With GGA-PBEsol, we obtain for Sr2AsAt [R-3m] a calculated energy gap of 1.4 eV. Calculations on substitutional Ru on the Mg site in trimagnesium dinitride [Ia-3] (1 in 24) with DSH yield a calculated largest gap near EF of 1.769 eV and a calculated gap between the highest occupied and lowest unoccupied levels of 1.769 eV. As measured, undoped Mg3N2 (Ia-3) has a band gap of 2.8 eV. With HISS, we obtain for the (11-20) surface plane of Zr3NbN4 [R-3m] (6.4 Å film) (remark: doubtful: it includes the strain energy of another functional's geometry) a surface formation energy of 2.9 J/m^2. With HSE, we obtain for SnWSe4 [P2/m] a calculated energy gap of 0.0 eV. Calculations on a neutral Cu-on-Al antisite (5-fold site) in La2CuZn4Al3 [P-4m2] (30-atom cell, from the pure elements) with GGA-PBEsol yield a defect formation energy of 0.6 eV. With r2SCAN+D3(BJ), we obtain for substitutional Al on the Ga site (site 2 of 3) in In3Ga3SeTe5 [Cm] (1 in 9) a substitution energy E_sub of -0.2 eV. With GGA-PBEsol, we obtain for substitutional Sc on the Ba site (6-fold site) in beta-dibarium titanate (1 in 8) an a-axis lattice constant of 5.917 Å, a lattice constant b of 7.661 Å, a c lattice constant of 11.98 Å and a change in cell volume per atom of -2.358 %. Calculations on substitutional Ag on the Cu site (next to 6 Pd and 2 Pt) in PtPd5Cu6 [C2/m] (1 in 18) with GGA-PBEsol yield a substitution energy E_sub of 0.5 eV. With r2SCAN+rVV10, we obtain for a two-dimensional (2D) nanosheet of PtSnNb2S8 [Pm] (1 layer) a formation energy from the elements of -0.8 eV/atom. Calculations on the (100) surface of ScRuNiSi2 [I-4m2] (9.6 Å film) with optPBE-vdW yield a calculated energy gap of 0.0 eV. Calculations on YNiAl5 [P4/mmm] with TM yield a DOS within ~0.4 eV of EF of 0.335 states/eV per atom. Calculations on zinc monosulfide [Cm] with SevenNet-l3i5 (machine-learned potential) yield a volume per atom of 20 Å3/atom. In the lab, ZnS (8-layer polytype, P63mc) shows a volume of 19.71 Å³/atom (diffraction). Calculations on a neutral Sb-on-In antisite in InGa2P2Sb [Cm] (36-atom cell) with vdW-DF-cx yield a calculated gap between the highest occupied and lowest unoccupied levels of 0.159 eV. Calculations on the (10-10) surface plane of CaIn2Bi2 [P6_3/mmc] (8.0 Å film) with HISS yield a calculated energy gap of 0.0 eV. Calculations on the (100) surface plane of LaRu2Si2N [I4/mmm] (8.1 Å film) with r²SCAN yield a mean nearest-neighbour distance of 2.083 Å, a film thickness measured between the outermost atomic centers of 6.202 Å and a shortest interatomic distance d_min of 1.750 Å. With HISS, we obtain for Mg2NiCoSb2 [Ibam] a calculated energy gap of 0.0 eV. With GGA-PBEsol, we obtain for the (10-10) surface of RhCu5 [R32] (3.8 Å film) an E_vac − EF of 4.7 eV. Calculations on substitutional Pt on the Cr site in CrGa2AlO6 [R3] (1 in 4) with r2SCAN+rVV10 yield a substitution energy E_sub of 6.8 eV. With GGA-PBEsol, we obtain for a (100)-oriented film of Au4Ag5In (about 7 Å thick (on the ordered crystal's own axes)) (remark: doubtful) a DOS within ~0.2 eV of EF of 0.230 states/eV per atom. With r2SCAN+SOC, we obtain for L12 TiPt3 a DOS within ~0.4 eV of EF of 0.662 states/eV per atom. With PBEsol0, we obtain for substitutional Bi on the Se site in B3 beryllium selenide (1 in 27) a calculated largest gap near EF of 1.648 eV, a net spin magnetisation per cell of 1 Bohr magnetons and a largest local spin magnetic moment μ_spin of 0.306 Bohr magnetons. In experiments on undoped BeSe (F-43m), the band gap is 4.0 eV. With vdW-DF3-opt1, we obtain for substitutional Fe on the Mo site in A15 Mo3Al (4.17% Fe) a DOS within ~0.4 eV of EF of 0.519 states/eV per atom. With LDA, we obtain for La4RuCu2Au [Pmm2] a DOS within ~0.4 eV of EF of 0.832 states/eV per atom. Calculations on the (100) surface of InSnBi [I4mm] (7.2 Å film) with r²SCAN yield a mean nearest-neighbour distance of 3.095 Å, a film thickness measured between the outermost atomic centers of 6.260 Å and a shortest interatomic distance d_min of 2.922 Å.